Calculated properties

When NiSO$_4$ in Cmcm is calculated with r²SCAN+U, the compression modulus is 94 GPa.
We ran r²SCAN on Ta3AuC2 in P-3m1 and found that its total magnetic moment per atom is 0.00 Bohr magnetons per atom.
We ran r²SCAN+rVV10 on a (100)-oriented surface of W$_2$O$_5$(SO$_4$) in P2$_1$/c and found that its semilocal IP is 9.53 eV and its depth of the conduction band minimum below the vacuum level in semilocal DFT is 7.66 eV.
We ran r²SCAN on CaNi$_2$Si$_2$ (103) in I4/mmm (spin-restricted) and found that its electron work function is 3.84 eV.
When ordered Sr$_{0.5}$Ca$_{0.5}$WO$_4$ in P$\bar{1}$ is calculated with an estimate of Ce³⁺'s light (r²SCAN+U ΔSCF and a learned potential's force constants), the estimated Ce³⁺ Stokes shift is 0.65 eV and the estimated FWHM of each of the two Ce³⁺ emission bands at 300 K is 335 meV.
We ran r²SCAN on Sn$_2$Ta$_2$O$_7$ in P4$_1$2$_1$2 and found that its total magnetic moment per atom is 0.00 Bohr magnetons per atom.
We ran r²SCAN on La$_{15}$RuO$_{16}$Se$_4$S$_8$ in Pmm2 and found that its largest site-resolved magnetic moment is 1.60 Bohr magnetons, its net magnetization is 0.00 T and its energy advantage of parallel spin alignment over the best alternative arrangement is -2 meV per magnetic atom.
Experimentally, BaGe2 (I41/amd) has a volume of 27.76 Å³/atom (diffraction). When orthorhombic BaGe$_2$ is calculated with PBEsol, the V/N is 28.9 A^3/atom.